Formula  Symmetry  System  Functional  Remark  Result  measured
silica  C2  +1.5% (001) biaxial strain  PBE  -  calculated smallest direct gap 5.517 eV  unstrained SiO2 (P42/mnm): optical gap 8.75 eV (single crystal, 290 K, optical absorption threshold)
CsLi2CuO2  I4/mmm  -  MACE-MPA-0 (machine-learned potential)  -  lowest optical phonon at the zone centre (negative if imaginary) 23.89 cm⁻¹  -
Ga2AlAs2Sb  P3m1  -  MACE-MPA-0 (machine-learned potential)  -  energy of formation -0.30 eV per atom  -
Li6SiWTe8  P-42m  +0.8% (001) biaxial strain  PET-MAD-S 1.6 (machine-learned potential)  -  volume 36.5 Å³ per atom  -
Ge5SiN8  F-43m  -  HSE06@PBE  -  calculated smallest direct gap 3.172 eV  -
SrCaRu2O6  I-42m  -  RPBE  doubtful: it includes the strain energy of another functional's geometry  energy of formation -1.61 eV per atom  -
In3GaSe4  I-42m  -  LDA  -  energy of formation -0.44 eV per atom  -
InScAl2O6  P21/c  -1% (001) biaxial strain  PBE  -  lowest optical phonon at the zone centre (negative if imaginary) -97.25 cm⁻¹  -
HfSn2SiO8  Cmmm  -  MACE-MPA-0 (machine-learned potential)  -  energy of formation -2.44 eV per atom  -
nickel phosphorus trisulfide  C2/m  +1.5% (001) biaxial strain  r2SCAN+rVV10  -  largest spin moment on one atom 1.425 μB  unstrained NiPS3 (monoclinic layered honeycomb, C2/m): ordered moment 1.05 μB (for Ni, quoted from earlier experiment)
In2Ga2PAs2Sb  Pmm2  -1.6% uniaxial strain along [001]  revPBE+D3(BJ)  -  energy relative to the unstrained cell 1.121 meV/atom; uniaxial stress, positive in tension -0.852 GPa  -
InGaNSb  R3m  -  PBE  doubtful  mean Fermi velocity 4.449 10⁵ m/s  -
Li2ZnCdP2  P-4m2  +2% [100] uniaxial strain, lateral dimensions fixed  PBE  -  calculated band gap 0.84 eV  -
BaPbTi2O6  P4/mmm  using the BaPbSn2O6 cell parameters  PBEsol  -  calculated band gap 1.66 eV  -
2H delafossite copper indium oxide  -  -  LDA  doubtful: it includes the strain energy of another functional's geometry  energy of formation -1.37 eV per atom  -
rock-salt aluminum nitride  -  -0.8% (111) biaxial strain  GW (G0W0 from PBE)  -  calculated smallest direct gap 7.494 eV  AlN (F-43m): smallest direct gap 5.93 eV (film, spectroscopic ellipsometry)
Hf2Ti5IrSi8  Pm  +1.2% biaxial strain in the (010) plane  r2SCAN  -  longest distance from Si to its first shell of neighbours 3.078 Å; strain normal to the (010) plane -0.953 %  -
Cs2Pb2Cl3I3  P-4m2  pressurized to 6 GPa  PET-MAD-S 1.6 (machine-learned potential)  -  volume 36.2 Å³ per atom  -
2H-gallium phosphide  -  -1.2% strain applied along the [11-20] axis  GFN1-xTB (tight binding)  -  energy relative to the unstrained cell 1.071 meV/atom; uniaxial stress, positive in tension -1.296 GPa  -
Nb4AlC3  P63/mmc  +1.5% uniaxial strain along [1-100], other dimensions held  PBEsol  -  density of states within about 0.4 eV of the Fermi level 0.291 states/eV per atom; energy relative to the unstrained cell 3.752 meV/atom; uniaxial stress, positive in tension 6.443 GPa  -
RbOH  Cmcm  +1% biaxial strain in the (001) plane  PBE  -  longest distance from Rb to its first shell of neighbours 3.318 Å; strain normal to the (001) plane -0.445 %  -
GaAl2Sb3  P3m1  +0.8% (10-10) biaxial strain  r2SCAN+D3(BJ)-ATM+SOC  -  energy relative to the unstrained cell 1.326 meV/atom; mean in-plane stress, positive in tension 0.912 GPa  -
Pb2InNbO6  Amm2  -  PBE  -  mean electron mass 0.80 electron masses  -
rock-salt lithium bromide  -  -  GW (G0W0 from PBE)  -  calculated smallest direct gap 7.373 eV  band gap 7.9 eV
Ni2AuAg  Pmm2  -2% strain applied along the [100] axis  PBEsol  -  calculated band gap 0.00 eV  -
InCo3BiS2  R-3m  -  MACE-MPA-0 (machine-learned potential)  -  volume 16.6 Å³ per atom  -
TiHfCN  P4/mmm  -  LAK  -  density of states within about 0.2 eV of the Fermi level 0.273 states/eV per atom; mean Fermi velocity 7.199 10⁵ m/s  -
Sn3Ge  C2/c  -3.6% biaxial strain in the (001) plane  GFN1-xTB (tight binding)  -  energy relative to the unstrained cell 30.23 meV/atom; mean in-plane stress, positive in tension -6.920 GPa  -
LiBSe2  P3m1  -1.5% (0001) biaxial strain  MACE-MPA-0 (machine-learned potential)  without LO-TO splitting  top optical phonon 657 cm⁻¹  -
LiCa2ReO6  Fm-3m  -  PBEsol  -  energy of formation -2.35 eV per atom  -
AgNiPbO4  Imma  -  PBE+U  -  lattice constant a 6.178 Å; lattice constant b 6.794 Å; lattice constant c 8.985 Å  -
SnSbBr  P3m1  -  r2SCAN+rVV10  -  energy of formation -0.22 eV per atom  -